Compound	Symmetry	System	Method	Remark	V/N [Å³/atom]	lab value
CrFe3Te4	P-43m	-	GGA-PBEsol	-	22.5	-
Pt2Mo-type VNi2	Immm	+1.2% biaxial strain in the (001) plane	GGA-PBEsol	-	11.2	unstrained VNi2 (Immm): volume = 11.57 Å³/atom (diffraction)
Mn2SnGe	I4mm	-	MACE-MPA-0 (machine-learned potential)	-	16.6	-
C5H4N2O3Se2	P-1	at 1.5 GPa	r2SCAN+D3(BJ)	-	10.8	-
PdNi4Cu4In3	P3m1	at 3 GPa	HSE06	-	13.5	-
InAl2P3	C2/m	-	PET-OMat-S (machine-learned potential)	-	23.0	-
L12 FePd3	-	-1.6% uniaxial strain along [110]	HISS	doubtful: the cells may be in different spin or electronic states, so their differences needn't come from the stated change	14.7	-
MnNiF6	R-3	-	sX-LDA	-	11.0	-